DFT results

cobalt metal (Fm-3m, No. 225) by PBEsol => N(E) within ~0.2 eV of EF 1.135 states/eV per atom, mean magnitude of the group velocity on the Fermi surface 3.793 10⁵ m/s, degree of spin polarisation around EF -73.37 %, modulus of rigidity (Hill average) 119.1 GPa, Hill-averaged Young's modulus 307.7 GPa, C11 341.9 GPa [experiment: Young's modulus 199.7 GPa (β (fcc), 298 K), C11 225 GPa (298 K); Co (P63/mmc): shear modulus 75 GPa]
HfTi5N6 (P-1, No. 2) by GFN1-xTB (tight binding) => volume per atom 9.3 Å3/atom
TiPtS3Se, two-dimensional crystal by PBE => average nearest-neighbor distance ⟨dNN⟩ 2.391 angstrom, thickness t measured between outermost atomic centres 3.087 angstrom, lattice parameter a 3.519 angstrom, unit-cell parameter b 5.884 angstrom, avg. NN distance at the Ti site (6 neighbors) 2.475 angstrom
IrPdGe2 (P2_1, No. 4) by PBE => calculated density 11.94 g cm⁻³, average nearest-neighbor distance ⟨dNN⟩ 2.604 angstrom, lattice parameter a 4.956 angstrom, unit-cell parameter b 4.994 angstrom, unit cell dimension c 4.992 angstrom, conventional unit cell angle β 91.90 deg
NaAgSc2Te4 (P4/mmm, No. 123) by PBE (remark: without LO-TO splitting) => highest Γ-point phonon frequency 226 cm-1
4H-carborundum (P6_3mc, No. 186), biaxial ε∥ = -1.5%, (0001) plane by LDA => calculated energy band gap 2.06 eV [experiment: unstrained SiC (4H, P63mc): band gap 3.26 eV (indirect)]
YAl3N4 (Cmmm, No. 65) by PBE => electron band mass 0.36 m₀
cubic perovskite SrNbO3 (Pm-3m, No. 221), -3% axial strain in the [001] direction by PET-OMAD-S (machine-learned potential) => strain energy Es 13.30 meV per atom, uniaxial tensile stress (negative in compression) -11.57 GPa
Hf3Zr3C2N2 (Pm, No. 6), biaxial ε∥ = +1.6%, (010) plane by LDA => longest center-to-vertex distance in the N coordination polyhedron 2.345 angstrom, εzz (z normal to the (010) plane) -0.732 %
monoclinic hafnium(IV) oxide by SevenNet-l3i5+D3(BJ) (machine-learned potential) => bulk modulus B 185 GPa [experiment: bulk modulus 195 GPa (X-ray diffraction under pressure)]
Ag3Sb (Pmm2), +1% uniaxial strain along [001] by r2SCAN+rVV10 => calculated energy band gap 0.00 eV [experiment: unstrained Ag3Sb (phase not stated): band gap 0 eV (metallic, no gap)]
ZrSiC2 (R3m, No. 160), -0.8% axial strain in the [0001] direction by rSCAN => electron band mass 0.50 m₀